Simulation summary

revPBE gives Hf3As2S3 (P-62m) a formation energy of -1.0 eV per atom.

r²SCAN predicts that ordered W₀.₅Mo₀.₅N (R3) has a formation energy of -0.4 eV per atom.

SCAN predicts that Fe3PtNi8 (Pmmm) (remark: doubtful: it includes the strain energy of another functional's geometry) has a formation energy of -0.2 eV per atom.

PBE+D3(BJ) gives ordered Cd₀.₂Mg₀.₅Hg₀.₃S₀.₈Te₀.₁Se₀.₁ (Pm) (remark: doubtful: it includes the strain energy of another functional's geometry) a formation energy of -0.9 eV per atom.

GGA-PBEsol predicts that CoScSi (Fmmm) has a formation energy of -0.5 eV per atom.

GGA-PBE predicts that H₄LaSc (R3̄m) has a formation energy of -0.6 eV per atom.

DFT-LDA predicts that Cu₃S₃SeTa (R3m) (remark: doubtful: it includes the strain energy of another functional's geometry) has a formation energy of -0.6 eV per atom.

DFT-LDA predicts that Al₉NbTa₂ (C2/m) has a formation energy of -0.4 eV per atom.

GGA-PBE predicts that NbO₄Ti (Cmmm) (remark: doubtful: it includes the strain energy of another functional's geometry) has a formation energy of -2.8 eV per atom.

PW91 gives Co2NiSi6 (I4/mmm) (remark: doubtful: it includes the strain energy of another functional's geometry) a formation energy of -0.4 eV per atom.

r²SCAN gives A15 AlNb₃ a formation energy of -0.2 eV per atom. In experiments on AlNb3 (Pm-3n), the formation enthalpy is -77 kJ/mol, or -0.2 eV/atom (powder, 298 K, Knudsen effusion vapour pressure).

GGA-PBE predicts that Ga₂InO₆Sc (R3) (remark: doubtful: it includes the strain energy of another functional's geometry) has a formation energy of -2.1 eV per atom.

GGA-PBEsol predicts that In4Ga2P3As3 (Cm) has a formation energy of -0.2 eV per atom.

PET-OMat-S (machine-learned potential) predicts that Co₆GeSi₅Zr (P6mm) has a formation energy of -0.6 eV per atom.

GGA-PBE predicts that Ir₅NiPd₂Si₈ (Cm) (remark: doubtful: it includes the strain energy of another functional's geometry) has a formation energy of -0.6 eV per atom.

PBE+D3(BJ) predicts that Se₆Sn₂Ti (C2/m) has a formation energy of -0.6 eV per atom.

r²SCAN gives B2 CdSr a formation energy of -0.4 eV per atom.

PET-OMat-S+D3(BJ) (machine-learned potential) predicts that Ge₂N₄Si (Imma) has a formation energy of -0.5 eV per atom.

r²SCAN+D3(BJ) gives β-Ga2O3 (C2/m) (remark: doubtful: it includes the strain energy of another functional's geometry) a formation energy of -2.1 eV per atom. In the lab, it shows a formation enthalpy of -1080 kJ/mol, or -2.24 eV/atom (298 K).

r²SCAN gives rhombohedral perovskite Cl₃CsGe a formation energy of -1.5 eV per atom.

GGA-PBE predicts that ordered In₀.₅Al₀.₅As₀.₅Sb₀.₅ (R3m) (remark: doubtful: it includes the strain energy of another functional's geometry) has a formation energy of -0.2 eV per atom.

PET-OMAD-S+D3(BJ) (machine-learned potential) predicts that a sheet of HfSn2S5Se (Cm) (1 layer) has a formation energy of -0.7 eV per atom.

r²SCAN predicts that φ-AgIn2 (I4/mcm) has a formation energy of 0.0 eV per atom.

GGA-PBE predicts that PbCaTi2O6 (I-42m) has a formation energy of -2.7 eV per atom.

MACE-MPA-0 (machine-learned potential) gives AlO₆Ti₃ (R3) a formation energy of -3.0 eV per atom.

DFT-LDA predicts that AsKMg₂O₃Zn₂ (Amm2) (remark: doubtful: it includes the strain energy of another functional's geometry) has a formation energy of -1.5 eV per atom.

PET-OMat-S (machine-learned potential) predicts that FeHSe₂ (Pnnm) has a formation energy of -0.1 eV per atom.

SevenNet-0 (machine-learned potential) gives AuNiSn₈ (C222) a formation energy of -0.1 eV per atom.

GGA-PBEsol gives D022 Al₃Zr (remark: doubtful: it includes the strain energy of another functional's geometry) a formation energy of -0.5 eV per atom. Experiment gives Al3Zr (D023 tetragonal (tI16), I4/mmm) a formation enthalpy of -206.4 kJ/mol (298 K, solution calorimetry in liquid Al).

PBE+D3(BJ) predicts that CsGaS₂-mC16 (remark: doubtful: it includes the strain energy of another functional's geometry) has a formation energy of -1.1 eV per atom.

GGA-PBEsol predicts that a sheet of SnPtS4 has a formation energy of -0.4 eV per atom.

SevenNet-l3i5 (machine-learned potential) predicts that Fe4Co3Ni (P4/mmm) (remark: doubtful: it relaxed to a cell whose proportions differ from the given one's by over 8%) has a formation energy of -0.1 eV per atom.